Calculated properties

| Formula | Symmetry | Case | experiment | Functional | Remark | Result |
|---|---|---|---|---|---|---|
| Bi₂Na₃SbTe₆ | C2/m | - | - | PET-MAD-S 1.6 (machine-learned potential) | - | average volume per atom 32.7 Å^3/atom |
| AlGaN₂Y₆ | Fm3̄m | - | - | r2SCAN | - | density of states N(E) averaged over approximately EF ± 0.4 eV 0.374 states/eV per atom; largest normal-mode wavenumber at the simulation cell's Brillouin-zone center 441.3 cm⁻¹; E_mix (ref. Y₃GaN and Y₃AlN, both Pm3̄m) 0.127 meV/atom |
| HfS₁₀Ti₄ | C2/m | +1.6% isotropic strain within the (001) plane | - | GW (G0W0@r2SCAN) | - | theoretical band gap 1.05 eV |
| HgMn3STe3 | C2 | - | - | r2SCAN | - | average volume per atom 29.7 Å^3/atom |
| Pd2AuIn4 | C2/m | - | - | MACE-MPA-0 (machine-learned potential) | - | shear modulus (VRH average) 14.74 GPa; VRH-averaged elastic modulus E 41.22 GPa; VRH Poisson's ratio 0.398; longitudinal wave velocity of the polycrystalline aggregate 3.083 km s⁻¹; S-wave velocity of the polycrystalline material 1.269 km s⁻¹; θD from elastic constants 151.4 K |
| CdHgS2 | I-42d | +1% biaxial strain in the (100) plane | - | PBEsol | - | ΔE vs. the undeformed cell 0.697 meV/atom; average in-plane stress (tensile positive) 0.444 GPa |
| Hf2TaVS4Se4 | C2/m | - | - | r2SCAN | - | net magnetization 0.17 Bohr magnetons per atom |
| AgNiSb₂ | P3̄m1 | - | - | PBEsol | - | lowest zone-centre optic mode frequency (negative when imaginary) 93.36 cm⁻¹; phonon-limited basal-plane resistivity at room temperature 8.747 uOhm cm; c-axis resistivity due to electron-phonon scattering at room temperature 17.07 uOhm cm; electron-phonon coupling constant λ 0.295; conduction-electron mean free path at room temperature 13.40 nm |
| AgCdCuSe₄Si | I4̄ | - | - | AM05 | - | formation energy per atom -0.35 eV per atom |
| TaPd2 | I4/mmm | - | - | PBEsol | - | density of states N(E) averaged over approximately EF ± 0.2 eV 0.519 states/eV per atom; mean magnitude of the group velocity on the Fermi surface 3.996 10⁵ m/s |
| AsO₆PSn | P312 | - | - | HISS | - | theoretical band gap 4.49 eV |
| Heusler Cu₂InTi | Fm3̄m | - | - | PBEsol | - | density of states N(E) averaged over approximately EF ± 0.2 eV 0.478 states/eV per atom; mean magnitude of the group velocity on the Fermi surface 4.445 10⁵ m/s; Drude plasma energy ħω_p averaged over directions 4.385 eV; product of resistivity and electron mean free path, averaged over directions 12.22 10⁻¹⁶ Ω m² |
| Cl₆IrK₂Li | I4/m | - | - | PBEsol | - | formation energy per atom -1.40 eV per atom |
| AsCaRh | P6̄m2 | - | - | HSE06 | - | theoretical band gap 0.00 eV |
| BeSeO4 | I-4 | - | - | rSCAN | - | average volume per atom 12.9 Å^3/atom |
| SnGeCO6 | P312 | - | - | HSE06 | - | mass per unit volume 6.222 g/cm^3; avg. NN distance rNN 1.721 Å; lattice constant a 4.591 Å; c lattice constant 4.378 Å; mean C-site bond distance (CN = 6) 1.651 Å |
| AgBaGaSn₂ | I4mm | - | - | HISS | - | theoretical band gap 0.00 eV |
| As₂BaTi | P6₃/mmc | - | - | LDA (VWN) | - | theoretical band gap 0.00 eV |
| Co₃Y₂Zn | R3̄m | - | - | PBEsol | - | single-crystal elastic constant C13 85.39 GPa; single-crystal elastic constant C33 127.9 GPa; single-crystal elastic constant C44 35.39 GPa; maximum spin magnetic moment on a single atom 0.658 μ_B; VRH Poisson's ratio 0.362; longitudinal wave velocity of the polycrystalline aggregate 4.564 km s⁻¹ |
| LiOPSr₂ | P4/mmm | - | - | PBEsol+D3(BJ) | - | average volume per atom 19.3 Å^3/atom |
| Ge₃SiSn₂ | P3m1 | - | - | PBEsol | - | average volume per atom 26.1 Å^3/atom |
| HfS₄Se₂Sn₂ | P3̄m1 | - | - | r2SCAN+D3(BJ) | - | lowest zone-centre optic mode frequency (negative when imaginary) 19.58 cm⁻¹ |
| Hf₅Te | C2/m | - | - | r2SCAN | - | formation energy per atom -0.16 eV per atom |
| W2Co3Cu | R-3m | - | - | SevenNet-l3i5 (machine-learned potential) | - | B0 283 GPa |
| FeOZr₃ | Pm3̄m | - | - | PBEsol | not the ground state | net magnetization 0.46 Bohr magnetons per atom |
| Cl₂K₄O | I4/mmm | - | - | SevenNet-l3i5 (machine-learned potential) | - | B0 17 GPa |
| Mo₄TaTi | Cmmm | - | - | LDA | - | average volume per atom 15.4 Å^3/atom |
| Ge₆NbTa₂ | C222 | - | - | SevenNet-l3i5 (machine-learned potential) | - | average volume per atom 16.5 Å^3/atom |
| AlMo₂Ni | Cmmm | - | - | PBEsol | - | mean magnitude of the group velocity on the Fermi surface 3.441 10⁵ m/s; spin polarisation near the Fermi level -9.27 %; maximum spin magnetic moment on a single atom 0.139 μ_B; Drude plasma energy ħω_p averaged over directions 5.679 eV; product of resistivity and electron mean free path, averaged over directions 8.382 10⁻¹⁶ Ω m² |
| MnPbY | P6₃/mmc | with the lattice vectors of ScMnPb | - | PBEsol+SOC | - | density of states N(E) averaged over approximately EF ± 0.2 eV 0.908 states/eV per atom; maximum spin magnetic moment on a single atom 3.196 μ_B; highest atom-resolved orbital moment mL in absolute value 0.049 μ_B |
| Ag3AuSe2 | R-3c | - | Ag3AuSe2 (I4132): band gap = 0.9 eV (powder, diffuse reflectance) | evGW@r2SCAN | - | theoretical direct gap Eg,dir 1.258 eV |
| scheelite-type O₄VY | - | under uniaxial strain of +1% in the [001] direction | unstrained O4VY (I41/amd): size of the birefringence = 0.2268 (single crystal, at 589 nm, positive uniaxial); unstrained O4VY (tetragonal, I41/amd): refractive index = 2.1 (single crystal, average index) | r2SCAN | - | lowest zone-centre optic mode frequency (negative when imaginary) 149.8 cm⁻¹; average electronic part of the relative permittivity 4.579; n∞ (orientational average) 2.140; extraordinary minus ordinary refractive index -0.093 |